DFT results

| Formula | Space group | System | Method | Remark | Result | expt. |
|---|---|---|---|---|---|---|
| WC-type vanadium monocarbide | - | - | HSE06 | - | volume 9.1 Å³/atom | VC (Fm-3m): volume = 9.14 Å³/atom (diffraction) |
| tetragonal Ba2AgHg4Sb3 | P-4m2 | fixed Ba2AgAu4Sb3 cell | HSE06 | doubtful | density of states within about 0.2 eV of the Fermi level 0.301 states/eV per atom | - |